crystal & symmetry & system & functional & result & observed \\
\hline
AsK3S11Ta2 & Cc & on the r2SCAN structure & PBE0 & calculated Eg^dir 3.57 eV & optical gap = 2.21 eV (powder, electronic absorption spectroscopy) \\
1T-VSe2 & P-3m1 & - & vdW-DF3-opt2 & K0 44 GPa & bulk modulus = 46.5 GPa (1T trigonal, 300 K, high-pressure powder x-ray diffraction) \\
β-cadmium tellurite & - & - & vdW-DF-cx & unit-cell edge length a 7.365 Å; b-axis lattice constant 14.457 Å; unit-cell parameter c 11.035 Å & a = 7.458, b = 14.522, c = 11.046 Å (293 K, diffraction, on the paper's own axes) \\
rock-salt calcium sulfide & Fm-3m & - & revPBE & volume 24.0 Å^3/atom & volume = 23.03 Å³/atom (diffraction) \\